Simulation summary

DFT-PBE predicts that ordered In₀.₅Ga₀.₅N (space group R3̄m, #166) has a K0 of 178 GPa.
DFT-PBE gives TiNbC2 (space group R-3m) a DOS within ~0.4 eV of EF of 0.323 states/eV per atom.
SevenNet-l3i5 (machine-learned potential) predicts that polar orthorhombic hafnium(IV) oxide (space group Pca2₁, #29) has an energy difference ΔE with respect to the fluorite structure of -57.85 meV per atom.
SevenNet-0 (machine-learned potential) gives lithium silver oxide (LiAgO) (space group R3m, #160) an E_form of -0.84 eV atom⁻¹.
MACE-MPA-0 (machine-learned potential) gives Ga₃AlN₂AsP (space group Cm, #8) an atomic volume of 16.1 Å³/atom.
PBE+D3(BJ) predicts that MoSSe (space group P3m1, #156) ((0001) in-plane biaxial strain of -0.75%) has an orientationally averaged effective hole mass (harmonic average) of 0.888 m_e, a strain energy Es of 1.807 meV per atom and a mean in-plane stress σ∥ (positive = tensile) of -1.935 GPa.
rigid-ion Morse (force field) gives ordered SrZr₀.₅Ti₀.₅O₃ (space group Fm3̄m, #225) ((111) in-plane biaxial strain of +2%) an atomic volume of 13.5 Å³/atom.
As measured, LaAlO3 (amorphous) has a band gap of 5.6 eV. GW (G₀W₀@PBE) gives cubic lanthanum aluminium oxide (space group Pm3̄m, #221) a calculated energy band gap of 4.63 eV.
PET-MAD-S 1.6 (machine-learned potential) gives YW6P4Cl4 (space group P-1) (-1.6% uniaxial strain along [010]) an atomic volume of 18.9 Å³/atom.
DFT-PBEsol gives ErVO4 (space group I-4m2) (on the lattice of ErTaO4) a mean nearest-neighbour distance of 1.955 Å and a ⟨dNN⟩ (V site, 6-fold coordination) of 1.954 Å.
DFT-PBE predicts that strontium bismuth tantalum oxide (Sr₂BiTaO₆) (space group Pmm2, #25) (remark: doubtful) has an electron effective mass of 2.15 m_e.
PBE+U gives lithium manganese vanadium oxide (Li₂MnV₃O₈) (space group R3m, #160) a largest local spin magnetic moment μ_spin of 4.529 Bohr magnetons.
DFT-r2SCAN gives VWO4 (space group I-4m2) a calculated energy band gap of 0.00 eV.
optB86b-vdW predicts that jacutingaite (HgPt₂Se₃) has a DOS within ~0.4 eV of EF of 0.198 states/eV per atom.
DFT-PBE gives ordered Zr₁.₅Ti₁.₅InC (space group P4̄m2, #115) ((001) in-plane biaxial strain of +2.25%) a lattice constant a of 4.524 Å, a c of 8.715 Å, a ρ_calc of 6.246 g/cc, a mean nearest-neighbour distance of 2.388 Å, a shortest center-to-vertex distance in the Zr coordination polyhedron of 2.257 Å and a distance from Zr to its farthest first-shell neighbor of 2.262 Å.
r2SCANh predicts that Sr2HfZrO6 (space group P4/m) has a calculated lowest direct bandgap of 5.047 eV.
optB88-vdW predicts that ordered Hf₀.₂₅Ti₀.₂₅Zr₀.₅O₂ (space group P4̄2m, #111) (-3% uniaxial strain parallel to [001]) has an atomic volume of 10.8 Å³/atom.
PBE+U gives gadolinium nickel carbide (GdNi₄C) (space group P6/mmm, #191) an atomic volume of 12.4 Å³/atom.
DFT-PBE gives GeTiO₄ (space group F4̄3m, #216) ((001) in-plane biaxial strain of -3%) an atomic volume of 22.7 Å³/atom.
SevenNet-l3i5 (machine-learned potential) predicts that MgRh₂Sn intermetallic (space group Fm3̄m, #225) has an atomic volume of 16.0 Å³/atom.
DFT-PBEsol predicts that ordered W₀.₅Mo₀.₅C (space group P6₃/mmc, #194) ((0001) in-plane biaxial strain of +1.5%) has a DOS within ~0.2 eV of EF of 0.311 states/eV per atom, a strain energy Es of 11.18 meV per atom and a mean in-plane stress σ∥ (positive = tensile) of 11.17 GPa.
DFT (LDA) gives SnSi₅Ge₆ (space group Pm, #6) (-0.8% uniaxial strain parallel to [100]) a calculated energy band gap of 0.28 eV.
DFT-PBE predicts that Cs3RbPt2Cl12 (space group P-4m2) (+2.25% shear strain between [001] and [100]) has an ε(0) of 6.6.
In experiments on HfCl4 (P2/c), the volume is 27.35 Å³/atom (diffraction). optB88-vdW gives HfCl4 (space group C2/c) an atomic volume of 26.3 Å³/atom.
Measurements on RhTi (phase not stated) find a band gap of 0 eV (a metal, no gap). r2SCAN+rVV10 gives B2 RhTi a calculated energy band gap of 0.00 eV.
PET-OMat-S (machine-learned potential) predicts that Hf3W3Al2C4 (space group P3m1) has an elastic constant C44 of 148.9 GPa.
r2SCAN0 predicts that GeSi₂O₆ (space group C2, #5) has a calculated energy band gap of 7.90 eV.
DFT-PBE gives Mn3Co6Al2Sb (space group P-3m1) a ρ_calc of 7.852 g/cc, a mean nearest-neighbour distance of 2.460 Å, a lattice constant a of 4.100 Å, a c of 10.09 Å and a ⟨dNN⟩ (Al site, 8-fold coordination) of 2.498 Å.
DFT-PBE gives tantalum vanadium molybdenum selenide (TaV₂MoSe₆) (space group R3, #146) (remark: doubtful) a DOS within ~0.2 eV of EF of 0.475 states/eV per atom, a spin polarisation near the Fermi level of 15.99 % and a largest local spin magnetic moment μ_spin of 1.842 Bohr magnetons.
As measured, InNi2Mn (Fm-3m) has a saturation moment per atom of 1.028 μB (5 K, SQUID magnetometry). DFT (LDA) predicts that L21 InNi₂Mn has a net magnetization of 1.05 μB/atom.
DFT-PBE predicts that vanadium niobium oxide (VNbO₄) (space group Pmmm, #47) (FM) has an atomic volume of 11.2 Å³/atom.
PET-OMAD-S (machine-learned potential) gives ordered Sn₀.₂Ge₀.₄Si₀.₄ (space group R3m, #160) an atomic volume of 23.7 Å³/atom.